Computed values

Compound & Space group & Case & Functional & Remark & Calculated electronic band gap [eV] & observed \\
\hline
NbAlC & P4/nmm, No. 129 & - & AM05 & - & 0.00 & - \\
TaOI$_2$ & C2/m, No. 12 & - & DD-RSH-CAM & - & 2.12 & - \\
BeMg$_4$S$_3$Te$_2$ & R3m, No. 160 & - & sX-LDA & - & 1.50 & - \\
InAl$_3$AsSb$_3$ & Cm, No. 8 & - & r2SCAN+D4 & - & 0.78 & - \\
YZrPt & P4/nmm, No. 129 & - & HSE06 & - & 0.00 & - \\
MgCu$_2$SnSe$_4$ & P$\bar{4}$2m, No. 111 & - & LAK & doubtful: so small a gap may close between the k-points & 0.04 & - \\
BaNb$_2$O$_6$ & C2/m, No. 12 & uniaxially strained by -1.6% along [001] & HLE17 & - & 3.74 & unstrained BaNb2O6 (C2221): band gap = 3.77 eV (powder, diffuse reflectance) \\
Cu$_2$VTe$_4$ & P$\bar{4}$2m, No. 111 & - & HSEsol & - & 0.00 & - \\